{"compound": "Ca₂TiVO₆", "space_group": "P4/mmm", "system": "at 1.5 GPa", "method": "r²SCAN", "remark": "doubtful", "density of states at the Fermi level [states/eV per atom]": 0.186, "maximum site-projected spin moment [μB]": 0.737}
{"compound": "Sr₂TiNbSe₆", "space_group": "P3̄m1", "method": "PW91", "density of states at the Fermi level [states/eV per atom]": 0.156}
{"compound": "PdPtGe₂", "space_group": "P4mm", "system": "started as P4mm", "method": "AM05", "density of states at the Fermi level [states/eV per atom]": 0.160, "mean magnitude of the group velocity on the Fermi surface [10⁵ m/s]": 9.475}
{"compound": "MnCd₃O₄", "space_group": "Pm3̄m", "method": "r²SCAN", "remark": "not the ground state", "density of states at the Fermi level [states/eV per atom]": 0.068, "DOS spin polarization near EF [%]": 87.93, "maximum site-projected spin moment [μB]": 4.574}
{"compound": "CoPdAgIn", "space_group": "F4̄3m", "system": "at 4 GPa", "method": "r2SCAN+rVV10", "density of states at the Fermi level [states/eV per atom]": 0.627, "mean magnitude of the group velocity on the Fermi surface [10⁵ m/s]": 5.379, "DOS spin polarization near EF [%]": -54.38, "maximum site-projected spin moment [μB]": 2.029}
{"compound": "Sn₄CuAu₃", "space_group": "P3̄m1", "method": "PBE+D3", "density of states at the Fermi level [states/eV per atom]": 0.345}
{"compound": "Mg₃ScAg₄", "space_group": "Im3̄m", "method": "optB88-vdW", "density of states at the Fermi level [states/eV per atom]": 0.660}
{"compound": "Ca₂ZrVO₆", "space_group": "P4/mmm", "method": "GGA-PBEsol", "remark": "doubtful", "density of states at the Fermi level [states/eV per atom]": 0.300, "maximum site-projected spin moment [μB]": 0.494}
{"compound": "NiSi₂ (nickel disilicide)", "space_group": "Fm3̄m", "system": "+1.5% biaxial strain in the (111) plane", "method": "vdW-DF-C09", "density of states at the Fermi level [states/eV per atom]": 0.303, "mean magnitude of the group velocity on the Fermi surface [10⁵ m/s]": 6.825, "ΔE vs. the undeformed cell [meV/atom]": 4.444, "avg. in-plane stress (+ = tension) [GPa]": 3.557}
{"compound": "Cs2HgBiF6", "space_group": "Fm-3m", "method": "WC", "density of states at the Fermi level [states/eV per atom]": 0.348}
{"compound": "NbSn₂S₃Se₃", "space_group": "P3m1", "system": "-1.5% biaxial strain in the (0001) plane", "method": "PBE+D3(BJ)", "density of states at the Fermi level [states/eV per atom]": 0.277, "ΔE vs. the undeformed cell [meV/atom]": 5.193, "avg. in-plane stress (+ = tension) [GPa]": -2.438}
{"compound": "CuCoPtNi", "space_group": "Pmmm", "method": "GGA-PBE", "density of states at the Fermi level [states/eV per atom]": 1.281, "mean magnitude of the group velocity on the Fermi surface [10⁵ m/s]": 2.636, "DOS spin polarization near EF [%]": -61.29, "maximum site-projected spin moment [μB]": 1.746}
{"compound": "Pb₂HfNbO₆", "space_group": "P4/mmm", "system": "+1% uniaxial strain along [001]", "method": "revTPSS", "density of states at the Fermi level [states/eV per atom]": 0.389}
{"compound": "TbAs", "space_group": "Fm-3m", "system": "-2.25% biaxial strain in the (001) plane", "method": "SCAN", "density of states at the Fermi level [states/eV per atom]": 0.090, "DOS spin polarization near EF [%]": 37.46, "maximum site-projected spin moment [μB]": 5.890, "expt.": "unstrained TbAs (Fm-3m): ordered moment = 7.7 μB (powder, for Tb, neutron diffraction)"}
{"compound": "Sr₂ZrVO₆", "space_group": "P4/mmm", "system": "+4.5% biaxial strain in the (001) plane", "method": "WC", "density of states at the Fermi level [states/eV per atom]": 0.278, "DOS spin polarization near EF [%]": 100, "maximum site-projected spin moment [μB]": 0.984}
{"compound": "Cu5CoSn2", "space_group": "Pmm2", "system": "at 2.5 GPa", "method": "r²SCAN", "density of states at the Fermi level [states/eV per atom]": 0.466}